Computed values

At the PET-OMat-S (machine-learned potential) level, FeNO4 (space group C2) shows a shear modulus (VRH average) of 18.73 GPa, a modulus of elasticity (Hill average) of 48.55 GPa, a maximum zone-centre vibrational frequency of the computational cell of 944.9 cm-1, a polycrystalline Poisson's ratio ν (Hill average) of 0.296, a longitudinal wave velocity of the polycrystalline aggregate of 4.685 km/s and a polycrystalline shear wave velocity of 2.521 km/s.
At the PET-MAD-S 1.6 (machine-learned potential) level, Hg₄ZnSeTe₄ (space group Cm) (on the lattice of Cd4ZnSeTe4) shows a shear modulus (VRH average) of 13.89 GPa, a modulus of elasticity (Hill average) of 37.67 GPa, a polycrystalline Poisson's ratio ν (Hill average) of 0.356, a longitudinal wave velocity of the polycrystalline aggregate of 2.885 km/s, a polycrystalline shear wave velocity of 1.364 km/s and a Θ_D (elastic) of 143.3 K.
According to PET-OMat-S (machine-learned potential), CrRuPd₆ (space group P4/mmm) has a shear modulus (VRH average) of 65.49 GPa, a modulus of elasticity (Hill average) of 168.0 GPa, a single-crystal elastic constant C11 of 226.8 GPa, a single-crystal elastic constant C12 of 54.83 GPa, a single-crystal elastic constant C13 of 97.68 GPa and a single-crystal elastic constant C33 of 209.0 GPa.
At the GGA-PBEsol level, Pd₄AuNiSn₄ (space group Pm) shows a shear modulus (VRH average) of 34.00 GPa, a modulus of elasticity (Hill average) of 93.83 GPa, a polycrystalline Poisson's ratio ν (Hill average) of 0.380, a longitudinal wave velocity of the polycrystalline aggregate of 4.090 km/s, a polycrystalline shear wave velocity of 1.801 km/s and a Θ_D (elastic) of 229.6 K.
According to PET-OMat-S (machine-learned potential), RuRhP (space group F-43m) has a shear modulus (VRH average) of 73.30 GPa, a modulus of elasticity (Hill average) of 199.6 GPa, a single-crystal elastic constant C11 of 461.5 GPa, a single-crystal elastic constant C12 of 129.4 GPa, a single-crystal elastic constant C44 of 39.32 GPa and a polycrystalline Poisson's ratio ν (Hill average) of 0.361.
According to PET-OMat-S (machine-learned potential), cubic perovskite KTaO₃ has a shear modulus (VRH average) of 120.7 GPa, a modulus of elasticity (Hill average) of 297.1 GPa, a single-crystal elastic constant C11 of 406.8 GPa, a single-crystal elastic constant C12 of 73.14 GPa, a single-crystal elastic constant C44 of 96.92 GPa and a polycrystalline Poisson's ratio ν (Hill average) of 0.231. As measured, it has a shear modulus of 124 GPa, a Young's modulus of 316 GPa, a C11 of 431 GPa (cubic, single crystal, 298 K), a C12 of 102.7 GPa (cubic perovskite, single crystal, Brillouin scattering), a C44 of 99 GPa (cubic perovskite, single crystal, Brillouin scattering) and a Poisson's ratio of 0.27.
At the SevenNet-0 (machine-learned potential) level, Ag₂Al₂STe₃ (space group P1) (P1 order with 42% unlike pairs) shows a shear modulus (VRH average) of 12.22 GPa, a modulus of elasticity (Hill average) of 33.36 GPa, a maximum zone-centre vibrational frequency of the computational cell of 389.4 cm-1, a total-energy difference E − E(ordered C2) of 6.098 meV per atom, a polycrystalline Poisson's ratio ν (Hill average) of 0.365 and a longitudinal wave velocity of the polycrystalline aggregate of 3.420 km/s.
According to MACE-MPA-0 (machine-learned potential), CdZn₂O₃ (space group P3m1) has a shear modulus (VRH average) of 27.42 GPa, a modulus of elasticity (Hill average) of 75.96 GPa, a single-crystal elastic constant C11 of 157.4 GPa, a single-crystal elastic constant C12 of 82.19 GPa, a single-crystal elastic constant C13 of 79.22 GPa and a single-crystal elastic constant C33 of 202.6 GPa.
At the MACE-MPA-0 (machine-learned potential) level, MnNi₂Co₃ (space group C2/m) shows a shear modulus (VRH average) of 89.33 GPa, a modulus of elasticity (Hill average) of 228.2 GPa, a polycrystalline Poisson's ratio ν (Hill average) of 0.277, a longitudinal wave velocity of the polycrystalline aggregate of 5.797 km/s, a polycrystalline shear wave velocity of 3.218 km/s and a Θ_D (elastic) of 476.9 K.
At the PET-MAD-S 1.6 (machine-learned potential) level, Cu2CdGeSe2Te2 (space group P1) (P1 order with 50% unlike pairs) shows a shear modulus (VRH average) of 16.25 GPa, a modulus of elasticity (Hill average) of 44.13 GPa, a maximum zone-centre vibrational frequency of the computational cell of 234.6 cm-1, a total-energy difference E − E(ordered C2) of 66.04 meV per atom, a polycrystalline Poisson's ratio ν (Hill average) of 0.357 and a longitudinal wave velocity of the polycrystalline aggregate of 3.564 km/s.
According to PET-OMat-S (machine-learned potential), Nb₆Mo₅Al (space group Immm) has a shear modulus (VRH average) of 66.45 GPa, a modulus of elasticity (Hill average) of 179.2 GPa, a polycrystalline Poisson's ratio ν (Hill average) of 0.348, a longitudinal wave velocity of the polycrystalline aggregate of 5.737 km/s, a polycrystalline shear wave velocity of 2.766 km/s and a Θ_D (elastic) of 360.4 K.
At the PET-OMAD-S (machine-learned potential) level, BaCa₂Zn₂CdIn (space group R3m) shows a shear modulus (VRH average) of 16.61 GPa, a modulus of elasticity (Hill average) of 42.18 GPa, a single-crystal elastic constant C11 of 66.61 GPa, a single-crystal elastic constant C12 of 23.24 GPa, a single-crystal elastic constant C13 of 19.76 GPa and a single-crystal elastic constant C33 of 33.23 GPa.